MnCo3 (#123) / PET-OMat-S (machine-learned potential) (remark: without LO-TO splitting) / highest-frequency Γ mode without LO–TO splitting 260 cm⁻¹
Sn2SiC (#160), at a pressure of 2 GPa / rVV10 / near-Fermi-level density of states (DOS, window half-width ≈ 0.2 eV) 0.429 states/eV per atom / mean carrier speed at the Fermi energy 6.657 10⁵ m/s
I-AuBr (I41/amd), +3% biaxial strain in the (001) plane, other dimensions held / PBE+D3(BJ) (remark: doubtful) / me* 0.71 m0
Ge2Si (#164) / DFT (PBE) (remark: without LO-TO splitting) / highest-frequency Γ mode without LO–TO splitting 387 cm⁻¹
TiMo3S8 (#187) / GFN1-xTB (tight binding) (remark: doubtful: it relaxed to a cell whose proportions differ from the given one's by over 8%) / calculated direct band gap 0.484 eV
sigma-Ta2Al / EAM (force field) / cell volume per atom 18.1 Å^3/atom
VSnS4 (#156) / MACE-MPA-0+D3(BJ) (machine-learned potential) / B0 45 GPa
SrCaTi2O6 (#121) / optB88-vdW / cell volume per atom 11.8 Å^3/atom
Au2In3Sb (R3m) / PET-OMAD-S (machine-learned potential) (remark: without LO-TO splitting) / highest-frequency Γ mode without LO–TO splitting 129 cm⁻¹
GeSi3O8 (C2) / DFT (PBE) / cell volume per atom 13.9 Å^3/atom
LaYAl2O6 (#155), under biaxial strain of +2.4% in the (0001) plane / PW91 / me* 1.58 m0
B1 scandium arsenide / DFT (PBEsol) / calculated Eg 0.00 eV [measured: band gap 0 eV (metallic, no gap)]
Tl3AsS3 (#160) / DFT (PBEsol) / me* 0.31 m0
Mn4AuZn3 (#123) / MACE-MPA-0 (machine-learned potential) / E_f 0.03 eV atom⁻¹
low quartz (silica) / DFT (PBE) / energy relative to the Pna21 phase 9.23 meV atom⁻¹
Co2Ag3Cu (P2/m) / DFT (PBEsol) / cell volume per atom 13.9 Å^3/atom